{"formula": "W3Mo", "sg": "No. 166", "case": "(11-20)-plane biaxial strain: +2.4%", "xc": "GGA-PBE", "mean atomic volume [A^3/atom]": 17}
{"formula": "TaNb2P3", "sg": "Fdd2", "case": "+1.5% biaxial strain in the (001) plane", "xc": "GGA-PBEsol", "mean atomic volume [A^3/atom]": 16}
{"formula": "CdHfAs2O8", "sg": "I-4m2", "case": "-0.8% biaxial strain in the (001) plane", "xc": "CHGNet 0.3.0 (machine-learned potential)", "mean atomic volume [A^3/atom]": 12}
{"formula": "rock-salt AgF", "sg": "No. 225", "measured": "volume 14.89 Å³/atom (diffraction)", "xc": "SevenNet-l3i5 (machine-learned potential)", "mean atomic volume [A^3/atom]": 16}
{"formula": "CaMg2Sb2", "sg": "P-3m1", "measured": "volume 28.51 Å³/atom (diffraction)", "xc": "SevenNet-l3i5+D3(BJ) (machine-learned potential)", "mean atomic volume [A^3/atom]": 28}
{"formula": "cubic AlP", "xc": "GFN1-xTB (tight binding)", "mean atomic volume [A^3/atom]": 21}
{"formula": "C", "sg": "Fd-3m", "measured": "volume 5.67 Å³/atom (313 K, diffraction)", "xc": "LDA", "mean atomic volume [A^3/atom]": 6}
{"formula": "ZrTiO4", "sg": "No. 13", "case": "(001)-plane biaxial strain: -2.4%", "xc": "PET-OMat-S (machine-learned potential)", "mean atomic volume [A^3/atom]": 13}
{"formula": "Y2O2Se", "sg": "I4/mmm", "xc": "GGA-PBEsol", "mean atomic volume [A^3/atom]": 17}
{"formula": "Ti4CN3", "sg": "No. 65", "case": "(001)-plane biaxial strain: -1%", "xc": "GFN1-xTB (tight binding)", "mean atomic volume [A^3/atom]": 9}
{"formula": "In2Ga2NAs3", "sg": "No. 6", "xc": "PET-MAD-S 1.6 (machine-learned potential)", "mean atomic volume [A^3/atom]": 22}
{"formula": "Sr3ZrTi2O9", "sg": "P4/mmm", "xc": "rigid-ion Morse (force field)", "mean atomic volume [A^3/atom]": 13}